Sn4H8N2S2 (space group C2/c, monoclinic) was studied in r²SCAN+rVV10, where its unit-cell parameter a equals 14.28 Å, its unit-cell parameter b equals 5.548 Å, its c-axis length equals 13.35 Å, its density equals 3.656 g/cm3, its average nearest-neighbor distance ⟨dNN⟩ equals 1.769 Å and its lattice parameter β (conventional cell) equals 98.90 degrees.

Within rev-vdW-DF2, HgN6 (space group P21/c, monoclinic) ((100) in-plane biaxial strain of -0.75%) is found to have a theoretical direct gap Eg,dir of 2.484 eV.

B2Al4N3As3 (space group Cm) was studied in r2SCAN, where its average volume per atom equals 15.0 Å³/atom.

Within SevenNet-l3i5 (machine-learned potential), TaPtCu2 (space group Pmmn) is found to have a bulk modulus B of 186 GPa.

Experimentally, Co (P63/mmc) has an ordered moment of 1.71 μB (powder, for Co). Within PBEsol+SOC, α-cobalt (space group P63/mmc, hexagonal) (+−+− spin arrangement) is found to have a near-Fermi-level density of states (DOS, window half-width ≈ 0.4 eV) of 2.596 states/eV per atom, a max. atomic spin moment ms of 0.000 μ_B and an energy referenced to the solution from a parallel initial spin alignment of 189.0 meV per Co atom.

Cu2ZnZrSe4 (space group Aem2, orthorhombic) was studied in PET-OMat-S (machine-learned potential), where its formation energy per atom equals -0.58 eV per atom.

Co2PtAl3 (space group Cmmm) was studied in r2SCAN, where its near-Fermi-level density of states (DOS, window half-width ≈ 0.2 eV) equals 0.358 states/eV per atom.

Within PBEsol, LuV2O6 (space group C2/m) is found to have an average volume per atom of 14.0 Å³/atom.

LiCa5Ag5Sn (space group Imm2, orthorhombic) was studied in GAM, where its near-Fermi-level density of states (DOS, window half-width ≈ 0.4 eV) equals 0.542 states/eV per atom.

Within AM05, Rb3CoH6 (space group Fm-3m, cubic) is found to have an average volume per atom of 15.5 Å³/atom.

MgHgS2 (space group P3m1, trigonal) (at 2 GPa) was studied in SCAN, where its conduction-band effective mass equals 0.15 m0.

Within HSE06, Cr2PdTe6 (space group P-31m, trigonal) (+1% strain applied along the [11-20] axis) is found to have a magnetization M of 0.57 μ_B/atom.